DFT results

hafnium vanadium titanium silicide (HfVTi2Si4) (Pmm2) was studied in PBE, where its calculated bandgap energy equals 0.00 eV. SnGe2SiO8 (C2/m) was studied in r2SCAN, where its calculated bandgap energy equals 2.69 eV. cubic calcium difluoride was studied in HSE06, where its calculated bandgap energy equals 9.15 eV. Experiment gives it a band gap of 11.8 eV. Ti2NbVSi4 (Pmmm) (-3% biaxial strain in the (001) plane) was studied in PBE, where its calculated bandgap energy equals 0.00 eV. BaSrHfTiO6 (F-43m) (ε_biax = -2.25% in the (001) plane) was studied in LDA, where its calculated bandgap energy equals 2.43 eV. cerium lead tantalum oxide (CePb2TaO6) (R3) was studied in MS2, where its calculated bandgap energy equals 0.33 eV. InAl2P2As (P3m1) (+3.38% [1-100]/[11-20] shear strain) was studied in LAK, where its calculated bandgap energy equals 1.23 eV. Si2GeO6 (C2) was studied in B3LYP, where its calculated bandgap energy equals 7.06 eV. GeSiO4 (Cmmm) (+1.5% uniaxial strain along [100]) was studied in GW (G₀W₀@PBE), where its calculated bandgap energy equals 5.43 eV. Within PBE+D3, Ga2SeS (P63mc) (+2% uniaxial strain along [1-100], other dimensions held) is found to have a calculated bandgap energy of 0.83 eV. Within rev-vdW-DF2, intermetallic Mo6IrAu (Pm-3) (ε_biax = +1% in the (110) plane) is found to have a calculated bandgap energy of 0.00 eV. gallium aluminum phosphide (GaAl2P3) (Imm2) was studied in HSE06@PBE, where its calculated bandgap energy equals 2.35 eV. Within LDA, Re2S3Te (Pmn21) is found to have a calculated bandgap energy of 0.00 eV. Within GW (G₀W₀@PBE), α-elemental boron (R-3m) ([1-100] axis strained uniaxially by +3%) is found to have a calculated bandgap energy of 2.04 eV. Experimentally, unstrained B (β-rhombohedral, R-3m) has a band gap of 1.5 eV (approximate). Within HSE06@PBE, cubic perovskite caesium cadmium chloride is found to have a calculated bandgap energy of 3.13 eV. When CsCdCl3 (P63/mmc) is measured, the optical gap is 4.75 eV (optical absorption). Within r2SCAN, LaCuOS (lanthanum copper oxysulfide) (P4/nmm) is found to have a calculated bandgap energy of 1.94 eV. Experimentally, it has a band gap of 3.1 eV (ZrCuSiAs type, direct). Within r2SCAN, a freestanding sheet of GaS (gallium monosulfide) (under an in-plane biaxial strain of +3%) is found to have a calculated bandgap energy of 2.13 eV. Within HSE06@PBE, h-boron nitride (P63/mmc) (ε_biax = +2% in the (0001) plane) is found to have a calculated bandgap energy of 4.64 eV. In experiments on unstrained BN (hexagonal, P63/mmc), the band gap is 6.4 eV (approximate). Hf3ZrSe3STe4 (Cm) ([010] axis strained uniaxially by +1.6%) was studied in LDA, where its calculated bandgap energy equals 0.00 eV. Within GW (G₀W₀@LDA), wurtzite aluminium phosphide (+3.38% [11-20]/[0001] shear strain) is found to have a calculated bandgap energy of 2.70 eV. In the lab, unstrained AlP (F-43m) shows a band gap of 2.45 eV (300 K). strontium copper oxide (SrCu2O2) (I41/amd) was studied in LDA, where its calculated bandgap energy equals 1.77 eV. In the lab, it shows a band gap of 3.2 eV (p-type). InB2N2P (P3m1) was studied in HSE06, where its calculated bandgap energy equals 1.26 eV. scandium aluminum nitride (Sc2AlN3) (P-3m1) ([0001] axis strained uniaxially by -1.6%) was studied in PBEsol0, where its calculated bandgap energy equals 1.96 eV. Within PBEsol, barium iron nitride (Ba3FeN3) (P63/m) (ε_biax = -3% in the (0001) plane) is found to have a calculated bandgap energy of 0.00 eV.